Crystal	Space group	System	Theory	Remark	Result	experiment
Pr2O2Se	P-3m1	-	GGA-PBEsol	-	density of states within about 0.2 eV of the Fermi level 2.608 states/eV per atom; spin polarisation near the Fermi level 100 %; largest spin moment on one atom 1.825 μB	-
InAl3P2Sb2	Pmm2	-	GGA-PBE	-	computed band gap 0.42 eV	-
Fe2B (101)	I4/mcm	8.0 Å film	GGA-PBEsol	-	mean distance to the nearest neighbour 2.062 Å; distance between the film's outermost nuclei 6.782 Å; shortest distance between two atoms 1.989 Å	-
FeGaCl6	R3	ultrathin sheet, 1 layer	rev-vdW-DF2	doubtful: the cells may be in different spin or electronic states, so their differences needn't come from the stated change	formation energy -0.97 eV/atom	-
NbWGeSi3	Pm	Sb at the Si position (next to 4 Ge, 3 Nb, 1 Si and 2 W), 1 in 12	GGA-PBEsol	-	density of states within about 0.4 eV of the Fermi level 0.272 states/eV per atom	-
GeSSe	P3m1	ultrathin sheet, 1 layer	HSE06+D3(BJ)	-	computed smallest direct gap 1.438 eV	-
Sr2CaF6 (11-20)	P-3m1	7.9 Å film	DFT-LDA	-	mean distance to the nearest neighbour 2.318 Å; distance between the film's outermost nuclei 6.011 Å; shortest distance between two atoms 2.213 Å	-
PtSeTe	-	ultrathin sheet	r²SCAN	doubtful	ionization energy 5.88 eV	-
ZrGa2-type TiAl2	-	-	GGA-PBEsol	-	formation energy -0.44 eV/atom	-
Sn2GeSe6	R-3	ultrathin sheet, 2 layers	MS2	-	ionization energy 6.00 eV	-
rocksalt SnSe (110)	Fm-3m	14.7 Å film	r2SCAN+rVV10	doubtful: it includes the strain energy of another functional's geometry	surface energy 0.50 J/m2	-
Ge2BiSbTe5	Cm	-	GGA-PBEsol	-	formation energy -0.08 eV/atom	-
gamma-ZrH	P4_2/mmc	neutral Zr vacancy, 32-atom cell, Zr-rich	GGA-PBEsol	-	formation energy 2.81 eV	-
ordered ZnSn0.5Si0.5N2	Pc	-	PET-OMat-S+D3(BJ) (machine-learned potential)	-	bulk modulus 163 GPa	-
B2CSe	R3m	sheet, 4 layers	r2SCAN+rVV10	doubtful: the gap is so narrow that the bands may be crossed or inverted	computed band gap 0.12 eV	-
NiSi	Pmmn	(001) surface, 18.7 Å film	r²SCAN	-	work function 4.63 eV	NiSi (Pnma): work function = 4.84 eV
CoZrP2	P4/nmm	-	GGA-PBE	-	density of states within about 0.4 eV of the Fermi level 0.617 states/eV per atom	-
ZnSnP2	P-4m2	neutral P-on-Zn antisite defect, 32-atom cell	GGA-PBE	-	mean outward shift of the defect site's first shell of neighbours 0.029 Å; largest shift of a host atom 0.041 Å	-
BiCuSeO (100)	P4/nmm	4.0 Å film	GGA-PBE	-	surface energy 0.32 J/m2	-
β-Si3N4	P63/m	-	DFT-LDA	-	computed smallest direct gap 4.419 eV	Si3N4 (γ, spinel, Fd-3m): band gap = 5.05 eV (direct)
WMoSi4	Cmmm	-	GGA-PBEsol	-	lowest optical phonon at the zone centre (negative if imaginary) 176.0 cm⁻¹	-
ordered PbMg2I5.5Br0.5	Pm	-	PBE+D3(BJ)	doubtful	mean electron effective mass 0.70 m_e	-
alpha-Ga2O3	-	-	GGA-PBEsol	-	static dielectric constant 15.0	Ga2O3 (alpha, corundum, R-3c): static permittivity = 18.01 (film, along c, 300 K, infrared ellipsometry with LST relation)
Sn3Se2Te (100)	Immm	4.4 Å film	HSE	-	ionization energy 4.78 eV	-